GW (G0W0 from r²SCAN) gives 2H-YCuO2 (-4.5% (0001) biaxial strain, out-of-plane dimension fixed) an E_onset (α = 10 μm⁻¹) of 3.732 eV, a R(589 nm) of 14.37 %, a 589 nm refractive index of 2.221, an Im(ñ) at 589 nm of 0.000, a 193 nm refractive index of 1.651 and an Im(ñ) at 193 nm of 0.482.

SevenNet-l3i5 (machine-learned potential) gives Sc6AsP2Sb3 (C2/m) (ε_biax = -0.5% in the (010) plane) a volume of 22.2 Å³ per atom.

r²SCAN predicts that Co2HfSi2 (I4/mmm) has a ΔHf of -0.71 eV atom⁻¹.

GGA-PBEsol predicts that K2PdHg2Cl8 (C2/m) (ε_biax = -1.5% in the (100) plane) has an E_strain of 1.230 meV/atom and an average in-plane stress (σxx + σyy)/2 (tensile > 0) of -0.412 GPa.

GGA-PBEsol predicts that Ga5AlN3As3 (Cm) has a density of states within about 0.4 eV of the Fermi energy of 0.063 states/eV per atom.

PET-MAD-S 1.6 (machine-learned potential) gives Sn2Pb3Si3 (Amm2) (ε_biax = +1.5% in the (001) plane) a volume of 31.8 Å³ per atom.

LAK predicts that antiperovskite Sc3InN (1.5 GPa) has a density of states within about 0.2 eV of the Fermi energy of 0.500 states/eV per atom.

GGA-PBEsol gives AgCu2O4 (Imma) a volume of 12.5 Å³ per atom.

HSE predicts that rock-salt hafnium(III) nitride has a volume of 11.5 Å³ per atom. Experiment gives it a volume of 11.53 Å³/atom (diffraction).

r²SCAN predicts that Rh3Pt2 (R-3m) has a density of states within about 0.2 eV of the Fermi energy of 1.415 states/eV per atom.

RPA@PBEsol predicts that L12 SnNi3 (Pm-3m) (remark: doubtful: it includes the strain energy of another functional's geometry) has a ΔHf of -0.22 eV atom⁻¹. In the lab, SnNi3 (LT, P63/mmc) shows a formation enthalpy of -93.8 kJ/mol (298 K).

GGA-PBEsol gives SnC (P63mc) (+1.6% uniaxial strain along [11-20], other dimensions held) a theoretical minimum direct energy gap of 0.773 eV.

r²SCAN predicts that Co2Ag3 (R-3m) has a ΔHf of 0.35 eV atom⁻¹.

PBE0 predicts that TaNb2VN4 (Pmm2) (3 GPa) has a theoretical band-gap energy of 0.00 eV.

GGA-PBEsol gives Mg3Y3PtCu2 (P-62m) (at 4 GPa) a volume of 19.8 Å³ per atom.

GGA-PBEsol gives Cd2Zn4SeTe5 (P3m1) a bulk modulus B0 of 48 GPa.

r²SCAN gives Co2Cu3In5 (P3m1) (8 GPa) a magnetic moment of 0.26 μ_B/atom.

OFR2 predicts that La2Y2O4I3Br (I4mm) has a conduction-band effective mass of 0.91 mₑ.

HSE gives Y2MgAl (P4/mmm) a theoretical band-gap energy of 0.00 eV.

WC predicts that TiNbCu4Al2 (P4/mmm) (ε_biax = +2% in the (001) plane) (remark: doubtful) has a magnetic moment of 0.09 μ_B/atom.

r²SCAN+D3(BJ) gives SbN9 (R-3) (0.5 GPa) an E_onset (α = 10 μm⁻¹) of 3.775 eV, a R(589 nm) of 16.58 %, a 589 nm refractive index of 2.374, an Im(ñ) at 589 nm of 0.000, a 193 nm refractive index of 1.647 and an Im(ñ) at 193 nm of 2.061.

GGA-PBEsol gives Co2Ir2NiAg (Amm2) (magnetic configuration: parallel) a length of lattice vector a of 3.571 Å, a length of lattice vector b of 3.767 Å, a c lattice constant of 11.30 Å, a density of 14.61 g/cm3 and a mean nearest-neighbour (NN) spacing of 2.553 Å.

HSE predicts that Fe2GaC (P-6m2) (-3% biaxial strain in the (10-10) plane) has a density of states within about 0.4 eV of the Fermi energy of 0.236 states/eV per atom and a max. atomic spin moment ms of 1.917 μ_B.

r²SCAN gives VMo4Sn (Cmmm) (at 3 GPa) a volume of 15.8 Å³ per atom.